Computed values

LiOH [#129]
functional: r²SCAN+D4
volume per atom: 8.5 Å^3/atom
observed: volume 9.08 Å³/atom (diffraction)

CdSn₃O₄ [#221]
functional: DFT (PBE)
remark: doubtful: it includes the strain energy of another functional's geometry
E_form: -0.82 eV per atom

CdSnSi₂O₆ [#15], (001)-plane biaxial strain: -1.2%
functional: DFT (PBEsol)
remark: doubtful
conduction-band effective mass: 2.18 m_0

Os2Ge3 [P-4c2]
functional: MACE-MPA-0 (machine-learned potential)
E_form: -0.07 eV per atom

Ru [#229]
functional: AM05
electronic density of states near the Fermi level (within about 0.2 eV): 1.895 states/eV per atom

Ga2AlN2Sb [P3m1]
functional: PET-OMat-S (machine-learned potential)
C11: 166.3 GPa
C12: 71.86 GPa
C13: -1.87 GPa
C33: 26.86 GPa
C44: -1.01 GPa

21R-SiC, uniaxial [1-100] strain of -0.75%
functional: Tersoff (force field)
volume per atom: 10.0 Å^3/atom
observed: unstrained SiC (P3m1): volume 10.34 Å³/atom (diffraction)

Pb2ZrTiO6 [P4mm]
functional: MS2
calculated bandgap: 2.46 eV

Cs₂HfPAs [#71]
functional: SevenNet-l3i5 (machine-learned potential)
remark: doubtful: it relaxed to a cell whose proportions differ from the given one's by over 8%
volume per atom: 44.9 Å^3/atom

CaSrTi₂O₆ [#38], at the lattice parameters of CaSrZr₂O₆
functional: SCAN
calculated min. direct gap: 3.315 eV

SnSi3CGe3 [Pmm2], -3.6% biaxial strain in the (001) plane, other dimensions held
functional: DFT (r2SCAN)
mean nearest-neighbour (NN) spacing: 2.166 Å
shortest Sn–neighbor distance in the first coordination shell: 2.487 Å
longest Sn bond length in the first coordination shell: 2.541 Å

Sn₄GeSe₁₀ [#164], uniaxial [1-100] strain of -1.2%
functional: PBE+D3(BJ)
strain energy per atom: 1.059 meV/atom
σ (uniaxial, tension positive): -1.107 GPa

WMo₃Te₈ [#25], +2% biaxial strain parallel to (010), zero out-of-plane strain
functional: HSE06@PBE
calculated min. direct gap: 1.229 eV

GaAlO₃ [#155], (10-10)-plane biaxial strain: -2.4%
functional: MACE-MPA-0 (machine-learned potential)
strain energy per atom: 14.05 meV/atom
mean in-plane stress σ∥ (positive = tensile): -10.29 GPa

Ga₄SbP₃As₂ [#8], (001)-plane biaxial strain: -1%
functional: DFT (PBEsol)
strain energy per atom: 1.294 meV/atom
mean in-plane stress σ∥ (positive = tensile): -0.854 GPa

Ni₂SbBr [#115]
functional: PET-OMat-S (machine-learned potential)
C44: 10.17 GPa
Poisson's ratio (Hill): 0.386
longitudinal wave speed cL in a polycrystal: 3.342 km/s
isotropic aggregate VS: 1.440 km/s
ΘD (elastic): 176.2 K

Zr₄Al₃C₆ [#194]
functional: DFT (PBEsol)
calculated bandgap: 0.00 eV

bcc Fe [#229]
functional: DFT (r2SCAN)
electronic density of states near the Fermi level (within about 0.2 eV): 0.720 states/eV per atom
avg. Fermi velocity vF: 4.462 10⁵ m/s
electron spin polarization in an energy window around EF: -66.52 %
maximum local spin moment: 2.668 Bohr magnetons
observed: ordered moment 2.2 μB (for Fe, neutron scattering)

SnGeSb₄Te₈ [#12], -2.4% biaxial strain parallel to (100), zero out-of-plane strain
functional: DFT-LDA
electronic density of states near the Fermi level (within about 0.4 eV): 0.427 states/eV per atom

YNbO4 [P-4m2], at 12 GPa
functional: DFT (PBEsol)
volume per atom: 10.6 Å^3/atom
observed: YNbO4 (C2/c) at ambient pressure: volume 12.36 Å³/atom (diffraction)

CsSn₄As₃ [#123]
functional: DFT (PBE)
remark: without LO-TO splitting
highest phonon wavenumber at q = 0 (without LO–TO splitting): 146 cm⁻¹

InGa3O6 [Cm], +0.5% biaxial strain in the (001) plane
functional: DFT (PBE)
strain energy per atom: 0.413 meV/atom
mean in-plane stress σ∥ (positive = tensile): 1.392 GPa

CsTlClF2 [Imm2]
functional: HSE06@PBE
calculated bandgap: 3.44 eV

Sc₂ZnSnO₆ [#187], at the lattice parameters of Sc₂CdSnO₆
functional: DFT (PBE)
calculated min. direct gap: 0.238 eV